ordered Ga₀.₆₂₅In₀.₃₇₅N (space group P3m1) / DFT-HSE06 / calculated direct band gap: 1.440 eV
Ge3 Se2 Sn3 Te4 (space group Cm), under 4.5 GPa / DFT-HSE06 / calculated direct band gap: 0.310 eV
La3ScS6 (space group P3m1) / SCAN0 / calculated direct band gap: 3.769 eV
Ba2 Bi1 Nb1 O6 (space group C2/m) / DFT-HSE06 / calculated direct band gap: 3.144 eV [experiment: Ba2 Bi1 Nb1 O6 (double perovskite, R-3): smallest direct gap = 3.24 eV (film, UV-vis transmission and reflection)]
Al4 S1 Sn2 Te1 (space group I4̄) / DFT-HSE06 / calculated direct band gap: 1.419 eV
As1 Ga1 H1 K1 (space group P3m1) / DFT (LDA) / calculated direct band gap: 1.125 eV
Mg2 Nb2 Se7 (space group C2/m) / HISS+SOC / calculated direct band gap: 1.183 eV / orientationally averaged effective hole mass (harmonic average): 0.478 mₑ
half-Heusler ZrPdGe / DFT-r2SCAN / calculated direct band gap: 1.486 eV
Cd1 S1 Se1 Zn1 (space group P3m1), -0.8% (0001) biaxial strain / DFT-r2SCAN / calculated direct band gap: 1.649 eV [experiment: Cd0.5Zn0.5S0.5Se0.5 (wurtzite, P63mc): band gap = 2.43 eV (film, 300 K, optical transmission)]
rocksalt MgO, +0.8% strain applied along the [110] axis / DFT-HSE06 / calculated direct band gap: 6.447 eV [experiment: unstrained MgO (Fm-3m): band gap = 7.6 eV]
O3 Pb1 Zr1 (space group Imma) / DFT-HSE06 / calculated direct band gap: 3.298 eV
Bi1 O1 Se1 (space group I4/mmm), under uniaxial strain of +2% in the [001] direction, other dimensions fixed / DFT-HSE06 / calculated direct band gap: 1.268 eV